Within PET-OMAD-S (machine-learned potential), HfNi2Si2 [I4/mmm] (+2.4% biaxial strain in the (001) plane) is found to have a mean atomic volume of 14 Å³/atom.

Within PET-OMat-S (machine-learned potential), Zn4SnGeSi2N8 [P1, #1] ((001) biaxial strain, ε = -3%) is found to have a mean atomic volume of 11 Å³/atom.

Hg2BeTe3 [P3m1] was studied in MACE-MPA-0 (machine-learned potential), where its mean atomic volume equals 32 Å³/atom.

Within PET-OMat-S (machine-learned potential), Ni2HgSi [P4/mmm, #123] (P = 8 GPa) is found to have a mean atomic volume of 13 Å³/atom.

Sn2GeSi5 [Pm, #6] ((100) biaxial strain, ε = +1.5%) was studied in LDA, where its mean atomic volume equals 24 Å³/atom.

Within PBE, zinc-blende ZnTe ((111) biaxial strain, ε = +1%) is found to have a mean atomic volume of 30 Å³/atom. Measurements on unstrained ZnTe (F-43m) find a volume of 28.08 Å³/atom (diffraction).

Within PBE+D3(BJ), NbPBr [P3m1, #156] is found to have a mean atomic volume of 20 Å³/atom.

IrNi3 [R-3m, #166] was studied in PBE, where its mean atomic volume equals 12 Å³/atom.

MgAl [P2/m, #10] (uniaxially strained by +1% along [001]) was studied in PBEsol, where its mean atomic volume equals 19 Å³/atom.

Within PET-OMat-S (machine-learned potential), Ag2GaAlO4 [P-6m2, #187] ((10-10) biaxial strain, ε = -0.8%) is found to have a mean atomic volume of 12 Å³/atom.

Within PBE, Al2PSb [R3m, #160] ((0001) biaxial strain, ε = +1%) is found to have a mean atomic volume of 26 Å³/atom.

Within PBEsol, WSnS4 [I-4] is found to have a mean atomic volume of 27 Å³/atom.

Ge5Si7 [P3m1] (+2% uniaxial strain along [1-100]) was studied in PBEsol, where its mean atomic volume equals 21 Å³/atom.

MoAl2 [I41/amd] (at 6 GPa) was studied in EAM (force field) (remark: doubtful: it relaxed to a cell whose proportions differ from the given one's by over 8%), where its mean atomic volume equals 16 Å³/atom.

BaFe2PbO6 [P4/mmm] (-0.8% biaxial strain in the (001) plane) was studied in MACE-MPA-0 (machine-learned potential), where its mean atomic volume equals 13 Å³/atom.

Li2AuTl [F-43m, #216] was studied in PBE, where its mean atomic volume equals 18 Å³/atom. As measured, Li2AuTl (F-43m) has a volume of 17.56 Å³/atom (diffraction).